First-principles data

crystal; symmetry; case; method; volume per atom [Å3/atom]; expt.
zinc-blende InAs; -; -1.6% biaxial strain parallel to (001); PBE; 29; unstrained InAs (F-43m): volume 27.79 Å³/atom (diffraction)
AuSn8Sb; C222; +4.5% biaxial strain in the (100) plane; PET-OMAD-S (machine-learned potential); 27; -
InGaSeTe; P-6m2; +2.4% uniaxial strain along [11-20]; PBE+D3(BJ); 30; -
In2CH2; I-4m2; -; vdW-DF-cx; 19; -
PdWSe4; P2/m; -; rev-vdW-DF2; 21; -
Pr3Ni13B2; P6/mmm; -; PBE; 13; -
Ni3Sn-type Ti3In; -; -; PBEsol; 17; -
SnZn3O4; P3m1; P = 8 GPa; PBEsol; 12; -
PbVS3; Pm-3m; -; PET-OMAD-S (machine-learned potential); 19; -
NiAs-type SnCu; P6_3/mmc; [0001] axis strained uniaxially by -1.5%; PET-OMat-S (machine-learned potential); 19; unstrained SnCu (P63/mmc): volume 19.33 Å³/atom (diffraction)
ZrTiGe2S8; Immm; -; PBE; 21; -
In2SbAs; P-4m2; +2% biaxial strain parallel to (001); LDA; 31; -
PtNi3Si4; Pm; +0.75% biaxial strain in the (001) plane; r²SCAN; 13; -
Au3Cu; Pm-3m; [001] axis strained uniaxially by -1%; r²SCAN; 16; unstrained Au3Cu (Pm-3m): volume 15.58 Å³/atom (diffraction)
Ni2GaBi; Pmc2_1; [001] axis strained uniaxially by -1.2%; PBEsol; 16; -
rock-salt ScBi; Fm-3m; -; PBE; 27; -
SnNF; F-43m; -; WC; 12; -
Ga2Al3Sb5; Imm2; -0.75% biaxial strain parallel to (100); PET-OMAD-S+D3(BJ) (machine-learned potential); 28; -
PbCaW2S6; P4/mmm; -; SevenNet-l3i5 (machine-learned potential); 22; -
WPt; P4/mmm; -; EAM (force field); 17; -
NiRh2Al5; Pmm2; -; PET-OMat-S (machine-learned potential); 14; -
W2SeTe3; P-3m1; P-3m1 order with 20% unlike pairs; PBE+D3(BJ); 23; -
BaSrHf2O6; P4/mmm; +2% biaxial strain parallel to (100); SevenNet-0 (machine-learned potential); 15; -
SnWS3Se; P3m1; -; rev-vdW-DF2; 21; -